First-principles data

DFT-PBEsol run on TiO2 (space group Pnma) finished: volume = 16.7 Å³/atom [observed: TiO2 (P42/mnm): volume = 10.39 Å³/atom (300 K, diffraction)]
DFT-PBEsol run on Al2 C2 Hf3 Ti1 (space group P3̄m1) finished: volume = 15.6 Å³/atom
revTPSS run on Hg2 Pb1 S5 Zn2 (space group Imm2) finished: volume = 24.4 Å³/atom
optB88-vdW run on titanium orthosilicate (space group Cmmm) finished: volume = 9.4 Å³/atom
DFT-PBEsol run on Ge2 Hf1 N8 Si3 (space group Pm), +1.6% biaxial strain in the (100) plane finished: volume = 12.2 Å³/atom
PET-MAD-S 1.6 (machine-learned potential) run on Hf1 O6 Zr2 (space group Immm) finished: volume = 10.9 Å³/atom
DFT-PBEsol run on Fe1 H1 Se2 (space group Pnnm) finished: volume = 13.6 Å³/atom
DFT-PBEsol run on cobalt (space group Im3̄m) finished: volume = 10.7 Å³/atom [observed: Co (Fm-3m): volume = 11.17 Å³/atom (diffraction)]